{"compound": "diamond-cubic germanium", "space_group": "Fd-3m, No. 227", "method": "DFT-PBE", "remark": "doubtful: the k-mesh, or the interpolation on it, may be too coarse", "polycrystalline P-wave velocity [km s⁻¹]": 4.762, "isotropic aggregate V_S [km s⁻¹]": 2.796, "Debye temperature from elastic constants [K]": 320.0, "experiment": "longitudinal speed of sound 5.18 km/s (293 K), transverse speed of sound 3.1 km/s (293 K), Debye temperature 374 K (compiled low-temperature limit)"}